Formula  Symmetry  Case  Theory  Remark  Theoretical band gap [eV]  expt.
YSiGe  P6₃/mmc  -  OFR2  -  0.00  -
ScSn2TaO6  P4/mmm  -  HSE06  -  2.44  -
ScLiO₂  P6₃/mmc  -  CAM-B3LYP  -  8.46  -
Ag₆SnSO₈  I4₁/amd  biaxially strained by +2% in the (110) plane  HSE06  -  0.59  -
C₂₂H₁₂N₂O₂S  P1̄  P = 1 GPa  PBEsol+D3(BJ)  -  0.81  -
ordered Mg₀.₂₅Cd₀.₂₅Zn₀.₅Se  I4̄2m  -  HSE06  -  2.37  -
Bi4Sc4Se8TeS3  Pm  -  HSE06+D3(BJ)  -  1.40  -
NbCu₇  Fm3̄m  -  r2SCAN-L  -  0.00  -
cubic perovskite YRh₃B  -  -  r2SCAN  -  0.00  band gap = 0 eV (a metal, no gap)
TiSnPtTe₆  Cm  -  HSE06  -  0.43  -
ordered CdS₀.₅Se₀.₂₅Te₀.₂₅  P3m1  -3% strain along [0001], no Poisson relaxation  LDA  -  0.00  -
ordered Si₀.₅Sn₀.₅  P3̄m1  -  evGW@r2SCAN  doubtful  0.84  -
magnesium sulphide  P4₂/mnm  -  BEEF-vdW  -  3.55  -
Na₂MnF₆  P3̄1m  ferromagnetic order  r2SCAN  -  3.36  -
Mg₂ZnAl₂  P2/m  -  HSE06  -  0.00  -
RhAgPtAl₅  P3m1  -  HSE06  -  0.00  -
ZnMn₂TiO₆  R3  biaxially strained by +1.5% in the (0001) plane  r2SCAN+rVV10  -  1.09  -
CrAu₃  Pm3̄m  -  HSE06  -  0.00  -
ordered In₀.₂Al₀.₄Ga₀.₄Sb  Cm  Cm site ordering  PBEsol  -  0.43  -
C₁₀H₂₄Cu₂N₄O₈  P1̄  P = 1 GPa  HSE06+D3(BJ)  not the ground state  3.34  -
Ta₂CSeTe  P3m1  -  BEEF-vdW  -  0.00  -
indium pyrosilicate  P2₁/m  +1.5% [100] uniaxial strain  r2SCAN  -  3.00  -
SiH₃BrClF  Pnma  -  r2SCAN+rVV10  -  2.53  -
Fr2NiH4  I4/mmm  at 4.5 GPa  HSE06  -  2.59  -
monoclinic gallium(II) telluride  -  -  HSE06@PBE  -  1.54  band gap = 1.66 eV (monoclinic layered, photoluminescence)
RbKGeF₆  P312  -  PBE0  -  8.92  -
sodium metathioantimonite  C2/c  -  TASK  doubtful: the result may owe much to the strain of another method's geometry  1.05  band gap = 1.73 eV (monoclinic, powder, 300 K, UV-Vis diffuse reflectance)
boron monoselenide  R3̄m  P = 1 GPa  HSE03  -  2.40  -
tetragonal SrTiO3  I4/mcm  -2% biaxial strain in the (001) plane  LDA  -  2.07  unstrained SrTiO3 (perovskite, I4/mcm): band gap = 3.22 eV (single crystal, 8 K, photoluminescence)
Cr₂PtB₂  Immm  -  PBEsol+DMFT  not the ground state  0.00  -
W2Nb3Ni  Pmmm  -  HSE06  -  0.00  -
ordered Hf₀.₅Zr₀.₅PtPd₂  P4/mmm  -  r2SCAN  -  0.00  -